DFT results

When rhombohedral Ge9Si5 [R3m, No. 160] (+1.6% biaxial strain in the (0001) plane) is calculated with MACE-MPA-0 (machine-learned potential), the V/N is 22.7 Å³/atom. When orthorhombic platinum silicide is calculated with GGA-PBE, the V/N is 15.4 Å³/atom. Measurements on PtSi (Pnma) find a volume of 14.79 Å³/atom (diffraction). We ran GGA-PBEsol on W2Co2CuAl3 [Pmmm] and found that its V/N is 13.1 Å³/atom. We ran WC on rhombohedral KBaI3 [R-3, No. 148] and found that its V/N is 49.6 Å³/atom.